crystal & space group & system & experimental value & method & remark & result \\
\hline
3C-SiC & F-43m & +3% equibiaxial strain in (110) & unstrained SiC (F-43m): volume = 10.35 Å³/atom (diffraction) & MEAM (force field) & - & cell volume per atom 10.8 A^3/atom \\
GaAs & - & uniaxial strain ε = -1% along [110] & - & GGA-PBE & - & total energy per atom referenced to zero strain 0.856 meV per atom; tension-positive uniaxial stress -1.063 GPa \\
IrCu & Pmmn & - & - & r²SCAN & - & lowest ω_opt(Γ) (< 0 if imaginary) 96.26 cm^-1 \\
NbRuRhAl & P4mm & - & - & r2SCAN+rVV10 & doubtful: it includes the strain energy of another functional's geometry & ΔEf -0.68 eV atom⁻¹ \\
rock salt KF & - & - & shear modulus = 17 GPa (rocksalt), Young's modulus = 41 GPa, C11 = 64.9 GPa (single crystal, 300 K), C12 = 14.27 GPa (single crystal, 298 K), C44 = 12.5 GPa (single crystal, 300 K) & GGA-PBE & - & G_VRH 16.71 GPa; Young's modulus E in the Hill approximation 42.09 GPa; elastic stiffness coefficient c11 59.21 GPa; elastic stiffness coefficient c12 14.11 GPa; elastic stiffness coefficient c44 13.65 GPa \\
rock salt BaSe & Fm-3m & -1.5% uniaxial deformation along [110], cell otherwise fixed & unstrained BaSe (NaCl structure, Fm-3m): smallest direct gap = 3.66 eV (2 K, at X) & HSE06@PBE & - & calculated smallest valence-to-conduction band gap at the same k-point 2.876 eV \\
NbTiMo₂ & Cmmm & - & - & GGA-PBEsol & - & cell volume per atom 15.8 A^3/atom \\
rock-salt NaCl & Fm-3m & -1.6% uniaxial strain along [110] & unstrained NaCl (rock-salt, Fm-3m): band gap = 8.5 eV (approximate) & PBE+D3(BJ) & - & calculated E_gap 5.08 eV \\
NaBiSe₂ & R-3m & - & - & rSCAN & - & average electron effective mass 0.20 m₀ \\
InP & - & uniaxial strain ε = +2% along [111] & unstrained InP (cubic, F-43m): density = 4.81 g/cm³ (300 K); unstrained InP (zincblende, F-43m): a = 5.869 Å (table headed low temperature) & GGA-PBEsol & - & cell length a 5.896 angstrom; mass per unit volume 4.728 g/cc; average nearest-neighbor distance 2.548 angstrom; distance from phosphorus to the closest atom in its first coordination shell 2.548 angstrom; longest P bond length in the first coordination shell 2.567 angstrom; average Poisson strain -0.447 % \\
α-NbPd₃ & - & [001]–[110] shear strain: +3.6% & - & r²SCAN & doubtful: the differences between the cells may be largely numerical noise or rounding & intraband plasma frequency ωp (isotropic average) 4.472 eV; mean ρ0 × λ over crystal directions 13.64 10⁻¹⁶ Ω m² \\
Mo₂CoNi & Pmmm & - & - & r²SCAN & - & average DOS within approximately ±0.2 eV of the Fermi level 0.747 states/eV per atom; Fermi velocity averaged over the Fermi surface 3.571 10⁵ m/s; intraband plasma frequency ωp (isotropic average) 5.790 eV; mean ρ0 × λ over crystal directions 8.573 10⁻¹⁶ Ω m² \\
WSiC2 & R3m & - & - & GGA-PBEsol & - & Debye temperature from elastic constants 540.3 K \\
ordered In₀.₅Al₀.₅N & R3m & - & - & revPBE+D3(BJ) & - & hole effective mass (harmonic mean over directions) 0.383 m₀ \\
antifluorite Na₂Te & - & - & - & GW (G₀W₀@PBE) & - & calculated E_gap 3.49 eV \\
α-Tl & - & - & - & GGA-PBEsol & without LO-TO splitting & highest Γ-point phonon frequency 88 cm^-1 \\